ZrMnBr<sub>6</sub> in R3, No. 146 was studied in r2SCAN+U+rVV10 (remark: the magnetic order is undecided), where its maximum atomic magnetic moment μ<sub>max</sub> equals 4.54 Bohr magnetons, its volume magnetization μ<sub>0M</sub> equals 0.24 T and its energy advantage of parallel spin alignment over the best alternative arrangement equals 0.0 meV per magnetic atom. Within r2SCAN, MnSeO3 in Pnma is found to have a maximum atomic magnetic moment μ<sub>max</sub> of 4.21 Bohr magnetons, a volume magnetization μ<sub>0M</sub> of 0.00 T and an energy advantage of parallel spin alignment over the best alternative arrangement of -25.5 meV per magnetic atom. When MnSeO3 (Pnma) is measured, the ordered moment is 4.64 μB (for Mn, 2.6 K, neutron powder diffraction). Within r2SCAN, CrBaHO<sub>2</sub> in Cm, No. 8 is found to have a maximum atomic magnetic moment μ<sub>max</sub> of 2.19 Bohr magnetons, a volume magnetization μ<sub>0M</sub> of 0.00 T and an energy advantage of parallel spin alignment over the best alternative arrangement of -172 meV per magnetic atom. GaAgCl<sub>6</sub> in P2/c, No. 13 was studied in r2SCAN+rVV10, where its maximum atomic magnetic moment μ<sub>max</sub> equals 0.58 Bohr magnetons, its volume magnetization μ<sub>0M</sub> equals 0.00 T and its energy advantage of parallel spin alignment over the best alternative arrangement equals -21 meV per magnetic atom. Sc2MnSi2 in C2/m was studied in r2SCAN, where its maximum atomic magnetic moment μ<sub>max</sub> equals 3.05 Bohr magnetons, its volume magnetization μ<sub>0M</sub> equals 0.00 T, its abs((N_↑ − N_↓)/(N_↑ + N_↓)) at E<sub>F</sub> equals 0.0 % and its energy advantage of parallel spin alignment over the best alternative arrangement equals -132 meV per magnetic atom. CrFeO<sub>4</sub> in Pc, No. 7 was studied in r2SCAN+U, where its maximum atomic magnetic moment μ<sub>max</sub> equals 3.86 Bohr magnetons, its volume magnetization μ<sub>0M</sub> equals 0.00 T and its energy advantage of parallel spin alignment over the best alternative arrangement equals -27.3 meV per magnetic atom. patronite VS<sub>4</sub> was studied in r2SCAN+D4, where its maximum atomic magnetic moment μ<sub>max</sub> equals 0.96 Bohr magnetons, its volume magnetization μ<sub>0M</sub> equals 0.00 T and its energy advantage of parallel spin alignment over the best alternative arrangement equals -119 meV per magnetic atom. Fe3S4 in C2/m was studied in r2SCAN, where its maximum atomic magnetic moment μ<sub>max</sub> equals 3.38 Bohr magnetons, its volume magnetization μ<sub>0M</sub> equals 0.00 T, its abs((N_↑ − N_↓)/(N_↑ + N_↓)) at E<sub>F</sub> equals 27 % and its energy advantage of parallel spin alignment over the best alternative arrangement equals -313 meV per magnetic atom. In the lab, Fe3S4 (Fd-3m) shows an ordered moment of 3.25 μB (for Fe, 10 K, neutron powder diffraction) and a saturation moment per atom of 0.5343 μB (powder, 5 K, magnetometry). CoSrKF<sub>6</sub> in P-1, No. 2 was studied in r2SCAN+U, where its maximum atomic magnetic moment μ<sub>max</sub> equals 3.12 Bohr magnetons, its volume magnetization μ<sub>0M</sub> equals 0.00 T and its energy advantage of parallel spin alignment over the best alternative arrangement equals -1 meV per magnetic atom. Within r2SCAN, CeRu2B2C in I4/mmm is found to have a maximum atomic magnetic moment μ<sub>max</sub> of 0.18 Bohr magnetons, a volume magnetization μ<sub>0M</sub> of 0.01 T, an abs((N_↑ − N_↓)/(N_↑ + N_↓)) at E<sub>F</sub> of 0.0 % and an energy advantage of parallel spin alignment over the best alternative arrangement of 0.0 meV per magnetic atom. YbAs2O4Cl in P21/c was studied in r2SCAN (remark: the magnetic order is undecided), where its maximum atomic magnetic moment μ<sub>max</sub> equals 0.88 Bohr magnetons, its volume magnetization μ<sub>0M</sub> equals 0.00 T, its abs((N_↑ − N_↓)/(N_↑ + N_↓)) at E<sub>F</sub> equals 0.0 % and its energy advantage of parallel spin alignment over the best alternative arrangement equals -1 meV per magnetic atom. Within r2SCAN, Fe<sub>3</sub>LuB<sub>2</sub> in P6/mmm, No. 191 is found to have a maximum atomic magnetic moment μ<sub>max</sub> of 1.90 Bohr magnetons, a volume magnetization μ<sub>0M</sub> of 0.83 T, an abs((N_↑ − N_↓)/(N_↑ + N_↓)) at E<sub>F</sub> of 53 % and an energy advantage of parallel spin alignment over the best alternative arrangement of 2 meV per magnetic atom. Cu<sub>5</sub>F<sub>14</sub> in P-1, No. 2 was studied in r2SCAN, where its maximum atomic magnetic moment μ<sub>max</sub> equals 1.14 Bohr magnetons and its volume magnetization μ<sub>0M</sub> equals 0.05 T. SnFeNa<sub>2</sub>S<sub>4</sub> in I-4, No. 82 was studied in r2SCAN, where its maximum atomic magnetic moment μ<sub>max</sub> equals 3.32 Bohr magnetons, its volume magnetization μ<sub>0M</sub> equals 0.23 T and its energy advantage of parallel spin alignment over the best alternative arrangement equals 4 meV per magnetic atom. ZnCo<sub>2</sub>Fe in Fm-3m, No. 225 was studied in PBE, where its maximum atomic magnetic moment μ<sub>max</sub> equals 2.66 Bohr magnetons, its volume magnetization μ<sub>0M</sub> equals 1.24 T, its abs((N_↑ − N_↓)/(N_↑ + N_↓)) at E<sub>F</sub> equals 52 % and its energy advantage of parallel spin alignment over the best alternative arrangement equals 110 meV per magnetic atom. RuMn<sub>3</sub>Y<sub>2</sub> in R-3m, No. 166 was studied in r2SCAN (remark: the magnetic order is undecided), where its maximum atomic magnetic moment μ<sub>max</sub> equals 3.67 Bohr magnetons, its volume magnetization μ<sub>0M</sub> equals 0.00 T, its abs((N_↑ − N_↓)/(N_↑ + N_↓)) at E<sub>F</sub> equals 0.0 % and its energy advantage of parallel spin alignment over the best alternative arrangement equals -238 meV per magnetic atom. ScMn2Ga3 in P4/mmm was studied in r2SCAN, where its maximum atomic magnetic moment μ<sub>max</sub> equals 3.55 Bohr magnetons, its volume magnetization μ<sub>0M</sub> equals 0.00 T, its abs((N_↑ − N_↓)/(N_↑ + N_↓)) at E<sub>F</sub> equals 0.0 % and its energy advantage of parallel spin alignment over the best alternative arrangement equals -59 meV per magnetic atom. Within r2SCAN+U, V2O3 in P-1 is found to have a maximum atomic magnetic moment μ<sub>max</sub> of 1.44 Bohr magnetons, a volume magnetization μ<sub>0M</sub> of 0.00 T and an energy advantage of parallel spin alignment over the best alternative arrangement of -12.1 meV per magnetic atom. In experiments on V2O3 (phase not stated), the ordered moment is 1.2 μB (for V, antiferromagnetic phase). Within r2SCAN+rVV10, GaCrTe3 in R3m (remark: the magnetic order is undecided) is found to have a maximum atomic magnetic moment μ<sub>max</sub> of 3.18 Bohr magnetons, a volume magnetization μ<sub>0M</sub> of 0.00 T and an energy advantage of parallel spin alignment over the best alternative arrangement of 0.0 meV per magnetic atom. Within r2SCAN+U+rVV10, Co<sub>2</sub>Cs<sub>2</sub>O<sub>5</sub> in R32, No. 155 is found to have a maximum atomic magnetic moment μ<sub>max</sub> of 2.79 Bohr magnetons, a volume magnetization μ<sub>0M</sub> of 0.00 T and an energy advantage of parallel spin alignment over the best alternative arrangement of -450 meV per magnetic atom. VCaO<sub>3</sub> in C2/c, No. 15 was studied in r2SCAN+U, where its maximum atomic magnetic moment μ<sub>max</sub> equals 0.75 Bohr magnetons, its volume magnetization μ<sub>0M</sub> equals 0.00 T and its energy advantage of parallel spin alignment over the best alternative arrangement equals -12 meV per magnetic atom. Cr<sub>4</sub>GaSe<sub>8</sub> in Imm2, No. 44 was studied in PBE, where its maximum atomic magnetic moment μ<sub>max</sub> equals 2.68 Bohr magnetons, its volume magnetization μ<sub>0M</sub> equals 0.45 T, its abs((N_↑ − N_↓)/(N_↑ + N_↓)) at E<sub>F</sub> equals 96 % and its energy advantage of parallel spin alignment over the best alternative arrangement equals 18.3 meV per magnetic atom. Within r2SCAN, Rh<sub>6</sub>Gd<sub>2</sub>B in Fm-3m, No. 225 is found to have a maximum atomic magnetic moment μ<sub>max</sub> of 7.02 Bohr magnetons, a volume magnetization μ<sub>0M</sub> of 1.20 T, an abs((N_↑ − N_↓)/(N_↑ + N_↓)) at E<sub>F</sub> of 7 % and an energy advantage of parallel spin alignment over the best alternative arrangement of 1 meV per magnetic atom. Within r2SCAN, OsRhO<sub>4</sub> in Cmmm, No. 65 is found to have a maximum atomic magnetic moment μ<sub>max</sub> of 0.20 Bohr magnetons, a volume magnetization μ<sub>0M</sub> of 0.00 T, an abs((N_↑ − N_↓)/(N_↑ + N_↓)) at E<sub>F</sub> of 0.0 % and an energy advantage of parallel spin alignment over the best alternative arrangement of -7.9 meV per magnetic atom.